First-principles data

1. hexagonal InGaO3: HSE06@PBE calculated Eg^dir 3.411 eV [expt.: InGaO3 (β-Ga2O3 type, C2/m): band gap = 3.3 eV (approximate)]
2. BaCaSr2Zr4O12 (Imm2): BLYP (remark: doubtful) direction-averaged hole mass mh (harmonic mean) 1.782 m0
3. Cd6ZnS7 (P1), neutral missing Cd atom (site 4 of 6), periodic cell with 28 atoms: PBEsol calculated width of the largest electronic gap close to EF 1.256 eV, calculated E_LUMO − E_HOMO 0.000 eV
4. scheelite-type NaO4I (I41/a), (001) surface, 14.7 Å film: PBE0@PBE calculated Eg^dir 5.015 eV
5. Li2Ga2SeS3 (Cm): PET-OMAD-S (machine-learned potential) mean atomic volume 20.4 Å^3/atom
6. WAsBr (Pm), sheet, 2 layers: PBE+D3(BJ) calculated Eg 0.00 eV
7. NaCl-type LiH (001) surface, 4.0 Å thick film: r2SCAN γ_surf 0.38 J m⁻²
8. YSc3B8 (P6/mmm), neutral missing Sc atom, 24-atom cell, μi = μi(pure element): rev-vdW-DF2 (remark: doubtful: it includes the strain energy of another functional's geometry) formation enthalpy 5.33 eV
9. Fe3NiB2 (Fmm2), (110) surface, 5.4 Å film: MACE-MPA-0 (machine-learned potential) γ_surf 2.65 J m⁻²
10. W2Mo3S3Se7 (Cm), sheet, 1 layer: optB88-vdW (remark: doubtful) ionization potential 5.66 eV
11. In2Ga2AlAs5 (11-20) surface (R3m), 8.4 Å thick film: PBE electron affinity 3.95 eV
12. AuZnGa (P31m), In replacing Au (next to 6 Ga and 3 Zn), sublattice concentration 1/9: r2SCAN ΔE_sub 1.37 eV
13. Ti2Pt2GeSi (11-20) surface (R3m), 8.3 Å thick film: LDA ionization potential 4.49 eV
14. Al5GaSe6, sheet: PBE (remark: doubtful) ionization potential 5.72 eV
15. Y2ScAl5N8 (P1): PBEsol volumetric mass density 4.654 g/cm^3, mean nearest-neighbour (NN) spacing 2.042 angstrom, a-axis lattice constant 5.271 angstrom, b 6.087 angstrom, lattice parameter c 6.290 angstrom, mean bond length at the Sc site for 6-fold coordination 2.203 angstrom
16. K2Na5AgSe4 (Cm): SevenNet-0 (machine-learned potential) bulk modulus 22 GPa
17. cubic perovskite KMgF3, Bi replacing Mg, with 12.5% bismuth: PBEsol (remark: doubtful) largest atomic spin magnetic moment 0.121 Bohr magnetons
18. beta-Si3N4 (0001) surface, 4.4 Å thick film: r2SCAN (remark: doubtful: it includes the strain energy of another functional's geometry) γ_surf 3.20 J m⁻² [expt.: Si3N4 (phase not stated): mean surface energy = 1.8 J/m² (clean powder)]
19. Ga2TeSe (R3m), nanosheet, 1-layer slab: optB88-vdW calculated Eg 1.22 eV [expt.: GaTe0.5Se0.5 (alloy, monoclinic, C2/m): band gap = 1.8 eV (nanostructure, photoluminescence)]
20. WTeCrMoO12 (P4): PBEsol formation enthalpy -1.57 eV/atom
21. zincblende GaN, In replacing Ga, sublattice concentration 1/16: MACE-MPA-0 (machine-learned potential) ΔE_sub 1.38 eV
22. Ga2AlN3 (Cm): PBE0@PBE calculated width of the largest electronic gap close to EF 4.567 eV, calculated E_LUMO − E_HOMO 4.567 eV [expt.: Ga2AlN3 (alloy, P63mc): band gap = 4.09 eV (film, photoluminescence peak)]
23. Li2TaNbO6 (11-20) surface (R-3), 10.4 Å thick film: PBE (remark: doubtful: the cells may differ in a second way, such as a distortion that only some of them made, so their differences needn't come from the stated change) calculated Eg 3.25 eV
24. TaWO4 (010) surface (Cmmm), 14.2 Å thick film: PBE electronic DOS in a window of about ±0.2 eV centered on the Fermi energy 0.502 states/eV per atom
25. 24R-SiC (R3m), As replacing C (site 3 of 8), with 12.5% arsenic: RPBE (remark: doubtful) net spin magnetisation per cell 0.159 Bohr magnetons, largest atomic spin magnetic moment 0.046 Bohr magnetons
26. WMo (010) surface (Cmmm), 9.0 Å thick film: LDA (remark: doubtful) electronic DOS in a window of about ±0.2 eV centered on the Fermi energy 0.971 states/eV per atom
27. hessite (Ag2Te): r2SCAN electronic DOS in a window of about ±0.4 eV centered on the Fermi energy 0.127 states/eV per atom
28. Ge3Si (P-4m2), neutral missing Ge atom (next to 2 Ge and 2 Si), periodic cell with 32 atoms: AM05 calculated E_LUMO − E_HOMO 0.000 eV
29. Bi4Te3Se3 (R-3m): PET-MAD-S 1.6+D3(BJ) (machine-learned potential) GH 17.66 GPa, VRH Young's modulus 44.96 GPa, elastic modulus C11 67.55 GPa, elastic modulus C12 21.66 GPa, elastic modulus C13 22.18 GPa, elastic modulus C33 39.29 GPa
30. GaAlN2 (P3m1): PBE mean atomic volume 11.2 Å^3/atom
31. O3-NaFeO2 (11-20) surface, 7.6 Å thick film: PBE (remark: not the ground state; doubtful) spin polarization around the Fermi energy -74.21 %, largest atomic spin magnetic moment 3.757 Bohr magnetons
32. Na3N (P6/mmm), (11-20) surface, 6.6 Å film: RPBE+D3 (remark: doubtful: it includes the strain energy of another functional's geometry) γ_surf 0.55 J m⁻²